Calculated properties

| compound | symmetry | case | lab value | theory | remark | net magnetic moment μ [μB per atom] |
|---|---|---|---|---|---|---|
| BaMnSn | #129 | - | - | HISS | - | 0.00 |
| OsHBr6 | C2/m | at 4 GPa | - | TASK | - | 0.00 |
| V₂Mn₃Al | #123 | - | - | PBEsol+SOC | doubtful | 0.43 |
| Sc₃CoIn₂ | #123 | +1.2% (110) biaxial strain | - | DFT-LDA | - | 0.00 |
| MnFe₂In₃ | #65 | - | - | r2SCAN+rVV10 | - | 0.00 |
| Fe₃Ni₂ | #12 | - | Fe0.6Ni0.4 (alloy, Fm-3m): saturation moment per atom = 1.673 μB (5 K, SQUID magnetometry) | PBEsol+SOC | - | 1.75 |
| Sr₂Co₃O₅ | #71 | - | - | DFT (PBEsol) | - | 0.71 |
| NiGeO₃ | #148 | - | - | r2SCAN meta-GGA | - | 0.40 |
| HfMnCuRh | #216 | using the HfMnIrRh cell parameters | - | DFT-LDA | - | 0.95 |
| pyrochlore Lu₂V₂O₇ | #227 | pressure: 12 GPa | Lu2V2O7 (pyrochlore, Fd-3m) at ambient pressure: saturation moment per atom = 0.169 μB (4.2 K) | AM05 | - | 0.18 |
| Nd₂Ni₂GeSi | #187 | - | - | DFT (PBEsol) | doubtful | 1.12 |
| FeRh₂In | #166 | - | - | WC | not the ground state | 0.00 |
| Y₂MoNbSi₂ | #115 | - | - | DFT (PBEsol) | doubtful: two programs disagree under PBEsol | 0.12 |
| inverse perovskite Ce₃InN | - | - | - | r2SCAN meta-GGA | - | 0.59 |
| NbReSe₂Te₂ | #156 | - | - | r2SCAN+rVV10 | doubtful: two programs disagree under rVV10 | 0.23 |
| CrC | Fm-3m | -1.6% biaxial strain in the (110) plane | - | r2SCAN meta-GGA | - | 0.93 |
| Cu₂NiO₂ | #166 | - | - | DFT (PBEsol) | - | 0.20 |
| VTe2 | P-3m1 | - | - | HISS | - | 0.50 |
| Ba₂RuAlO₆ | #225 | - | - | optB88-vdW | not the ground state | 0.26 |
| TiMn₂Si | #225 | - | - | r2SCAN+rVV10 | doubtful | 0.50 |
| Fe₆Pt₄NiPd | #139 | - | - | PBEsol+SOC | - | 1.64 |
| antiperovskite Co₄N | - | +2.4% (001) biaxial strain | - | r2SCAN+rVV10 | - | 1.36 |
| D03 Fe₃Ga | - | sheared by +6.75% between the [001] and [110] axes | - | r2SCAN+SOC | - | 1.90 |
| MgMnCu₄Si₂S₈ | #6 | - | - | TASK | - | 0.31 |